Cs2Ni(PO4)(OH) in P2_1/m, no. 11
functional: r²SCAN
remark: the magnetic order is undecided
magnetic moment: 0.20 μB per atom

CuTeSeBr in P2_1/c, no. 14
functional: HSE
calculated least direct gap: 1.90 eV
calculated band gap with spin-orbit coupling: 1.77 eV

LiCuO2 in R-3m
functional: r2SCAN+rVV10
density: 5.03 g/cm³
cohesive energy: 4.17 eV/atom

tetragonal GeO2
functional: HSE
volume: 9.3 Å³ per atom
expt.: volume = 9.21 Å³/atom (diffraction)

MnVO3-II, double counting: following, kelvin: 600
functional: PBEsol+DMFT at 600 K
magnetic ions' share of the states at the poorer edge of the gap by DMFT, taken as 0 if there is no gap or a wide band sets it: 0.0 %
mean lasting moment of the Mn atoms by DMFT: 4.8 μB

tetragonal GeS2 in I-42d, no. 122
functional: HSEsol
calculated band gap: 3.63 eV
expt.: GeS2 (amorphous, glass): optical gap = 3.2 eV (approximate)

LiScPdSn in F-43m, no. 216
functional: GGA-PBE
formation energy: -0.79 eV per atom

BaPt3Zn5 in Cmcm, no. 63
functional: r2SCAN+rVV10
density: 10.38 g/cm³
energy above competing phases: 32 meV/atom
cohesive energy: 3.79 eV/atom
states at Fermi level: 0.37 per eV per atom

LiTl2Br6 in P-1
functional: r2SCAN+rVV10
magnetic moment: 0.00 μB per atom

MnUO4 in Imma
functional: r2SCAN+U+rVV10
calculated least direct gap: 0.70 eV

Cs2Mg(TeO3)2 in C2, no. 5
functional: DD-r2SCANH with spin-orbit coupling
excess of the least direct gap over the band gap by DD-r2SCANH: 0.08 eV

Cs2PbHgF6 in Fm-3m, no. 225
functional: r2SCANh
magnetic moment: 0.00 μB per atom

HfAuAl in F-43m, no. 216
functional: r²SCAN
formation energy: -0.60 eV per atom

Na2CrMoS4 in R-3m, no. 166
functional: HSE
calculated band gap: 1.67 eV

LuCoGa5 in P4/mmm, no. 123
functional: GGA-PBE
density: 8.15 g/cm³
energy above competing phases: -16 meV/atom
cohesive energy: 3.62 eV/atom
states at Fermi level: 0.31 per eV per atom

Hf2SnO6 in Pbcn
functional: r²SCAN
calculated band gap: 4.56 eV